{"formula": "orthorhombic TiMoN", "sg": "Imma", "xc": "SevenNet-l3i5 (machine-learned potential)", "atomic volume [Å^3/atom]": 12.1}
{"formula": "GeSi7", "sg": "Pmm2", "case": "at 3 GPa", "xc": "Tersoff (force field)", "atomic volume [Å^3/atom]": 19.7}
{"formula": "beta-V2N", "sg": "P-31m", "xc": "DFT-PBEsol", "atomic volume [Å^3/atom]": 10.2}
{"formula": "HfTiO4", "sg": "P-421m", "case": "+0.5% uniaxial strain along [100]", "xc": "PET-OMAD-S (machine-learned potential)", "atomic volume [Å^3/atom]": 11.3}
{"formula": "orthorhombic Sr₂ZrTiO₆", "sg": "Pmm2", "xc": "rigid-ion Morse (force field)", "remark": "doubtful", "atomic volume [Å^3/atom]": 13.2}
{"formula": "Cd2SeTe", "sg": "P-4m2", "case": "+1% biaxial strain in the (001) plane", "xc": "Stillinger-Weber (force field)", "atomic volume [Å^3/atom]": 31.0}
{"formula": "CuFe7C2", "sg": "P4/mmm", "xc": "PET-OMat-S (machine-learned potential)", "atomic volume [Å^3/atom]": 10.7}
{"formula": "cubic dilithium oxide", "sg": "Pn3̄m", "measured": "Li2O (Fm-3m): volume = 8.23 Å³/atom (diffraction)", "xc": "DFT-PBEsol", "atomic volume [Å^3/atom]": 12.4}
{"formula": "orthorhombic Sc₂InN₃", "sg": "Immm", "case": "+2.4% biaxial strain in the (001) plane", "xc": "DFT-PBEsol", "atomic volume [Å^3/atom]": 12.1}
{"formula": "monoclinic Au₄InSn", "sg": "C2", "xc": "DFT-PBEsol", "atomic volume [Å^3/atom]": 19.4}
{"formula": "MgBi2O5", "sg": "Cmcm", "xc": "PW91", "atomic volume [Å^3/atom]": 16.6}
{"formula": "trigonal ordered W₀.₃₇₅Mo₀.₆₂₅N", "sg": "P3̄m1", "xc": "PET-OMAD-S (machine-learned potential)", "remark": "doubtful: the cells may differ in a second way, such as a distortion that only some of them made, so their differences needn't come from the stated change", "atomic volume [Å^3/atom]": 9.9}
{"formula": "monoclinic Ta₄Nb₄As₃P₅", "sg": "Pm", "case": "-0.8% uniaxial strain along [100]", "xc": "DFT-PBE", "atomic volume [Å^3/atom]": 16.5}
{"formula": "cubic NbFeCoSi", "sg": "F4̄3m", "case": "-1.5% uniaxial strain along [110]", "xc": "DFT-PBEsol", "atomic volume [Å^3/atom]": 12.1}
{"formula": "orthorhombic ordered W₀.₅Mo₁.₅N", "sg": "Imm2", "case": "-1.6% biaxial strain in the (100) plane", "xc": "PET-OMat-S (machine-learned potential)", "atomic volume [Å^3/atom]": 12.0}
{"formula": "rhombohedral LiHTa₂O₆", "sg": "R3", "xc": "MACE-MPA-0 (machine-learned potential)", "atomic volume [Å^3/atom]": 9.9}